Calculated properties

Calculations on ordered Ba0.5Sr0.5MgAg [Cmmm] with r2SCAN yield a DOS near EF (about ±0.4 eV) of 0.659 states/eV per atom and an energy relative to the Fmm2 ordering of 1.688 meV atom⁻¹.
With PBEsol, we obtain for Co8 Nb3 Pt1 [P3m1] (at 12 GPa) (remark: doubtful: the average over energy may be far from the value at the Fermi level itself, and can even change the other way) a DOS near EF (about ±0.4 eV) of 1.248 states/eV per atom and a degree of spin polarisation around EF of -4.91 %.
With PBEsol, we obtain for Ga7 N5 P2 [I-4m2] (+2% uniaxial strain along [001], other dimensions held) a DOS near EF (about ±0.4 eV) of 0.078 states/eV per atom, a strain energy of 3.158 meV atom⁻¹ and a longitudinal stress in uniaxial tension (+) or compression (−) of 3.770 GPa.
With SOGGA, we obtain for C20H16Br4FeS8Se8 [P-1] a DOS near EF (about ±0.4 eV) of 0.128 states/eV per atom, a degree of spin polarisation around EF of -43.70 % and a largest on-site spin moment of 3.610 μB.
Calculations on Au2 V1 [Cmcm] with LDA yield a DOS near EF (about ±0.4 eV) of 0.942 states/eV per atom and a largest on-site spin moment of 1.883 μB.
Calculations on ordered Mg1.5Zn0.25Cd0.25PdSi [Cm] with r2SCAN yield a DOS near EF (about ±0.4 eV) of 0.256 states/eV per atom.
With r2SCAN, we obtain for La4Bi3Te [P2/c] a DOS near EF (about ±0.4 eV) of 0.352 states/eV per atom and an energy relative to the I4/mmm ordering of 1.237 meV atom⁻¹.
With PBEsol, we obtain for Cd1 Cu4 O6 Pb1 [Pmm2] (on the lattice of CaCdCu4O6) a DOS near EF (about ±0.4 eV) of 0.341 states/eV per atom.
Calculations on Zn4InPbSi2As8 [Amm2] (+2% uniaxial strain along [010]) with LDA yield a DOS near EF (about ±0.4 eV) of 0.320 states/eV per atom.
With v2-sregTM, we obtain for Al1 Cu4 [P2_13] (+2% biaxial strain in the (110) plane) (remark: doubtful) a DOS near EF (about ±0.4 eV) of 0.306 states/eV per atom.
With r2SCAN, we obtain for C4 Ta7 Zr1 [Pm] a DOS near EF (about ±0.4 eV) of 0.409 states/eV per atom.
Calculations on Ti3C2Si MAX phase (at 1.5 GPa) with r2SCAN yield a DOS near EF (about ±0.4 eV) of 0.299 states/eV per atom.
Calculations on Cu1 Fe2 Sc1 Zr2 [I4mm] (+3.6% biaxial strain in the (110) plane) with PBEsol yield a DOS near EF (about ±0.4 eV) of 0.796 states/eV per atom, a strain energy of 29.73 meV atom⁻¹ and an average in-plane stress (tensile positive) of 8.370 GPa.
Calculations on Cu2 La2 O5 [Pbam] (-2.4% biaxial strain in the (001) plane) with r2SCAN yield a DOS near EF (about ±0.4 eV) of 0.235 states/eV per atom and an average in-plane stress (tensile positive) of -6.903 GPa.
Calculations on L10 CoPt (spins parallel) with PBEsol yield a DOS near EF (about ±0.4 eV) of 1.188 states/eV per atom, a degree of spin polarisation around EF of -53.24 % and a largest on-site spin moment of 1.811 μB. Experimentally, CoPt (P4/mmm) has an ordered moment of 1.7 μB (for Co, on a powder).
Calculations on OsGaO4 [P21/c] with r2SCAN yield a DOS near EF (about ±0.4 eV) of 0.526 states/eV per atom.
Calculations on CZGS [Ama2] with LDA yield a DOS near EF (about ±0.4 eV) of 0.317 states/eV per atom.
Calculations on ordered WRu3Si0.5Ge1.5 [I4mm] with LDA yield a DOS near EF (about ±0.4 eV) of 0.503 states/eV per atom.
Calculations on m-Nb12O29 (+1.6% biaxial strain in the (100) plane) with PBEsol yield a DOS near EF (about ±0.4 eV) of 0.179 states/eV per atom, a strain energy of 6.081 meV atom⁻¹ and an average in-plane stress (tensile positive) of 4.362 GPa.
Calculations on Bi2 In1 Te4 [R-3m] (R-3m order with 40% unlike pairs) with r2SCAN+D3(BJ) yield a DOS near EF (about ±0.4 eV) of 0.320 states/eV per atom.
With HSE06, we obtain for B2 Fe1 Os2 Zr1 [Cmmm] (spins parallel) a DOS near EF (about ±0.4 eV) of 0.264 states/eV per atom, a degree of spin polarisation around EF of 17.29 % and a largest on-site spin moment of 2.391 μB.
With GFN1-xTB (tight binding), we obtain for ordered Si3.5Ge0.5C3 [R3m] (at 3 GPa) a DOS near EF (about ±0.4 eV) of 0.227 states/eV per atom.
With r2SCAN-L, we obtain for C3 Ge4 Si5 [P3m1] (+1.6% biaxial strain in the (0001) plane, other dimensions held) a DOS near EF (about ±0.4 eV) of 0.092 states/eV per atom.
With PBEsol, we obtain for FeMnCo2Ni8 [P-31m] a DOS near EF (about ±0.4 eV) of 1.223 states/eV per atom, a degree of spin polarisation around EF of -36.36 % and a largest on-site spin moment of 2.735 μB.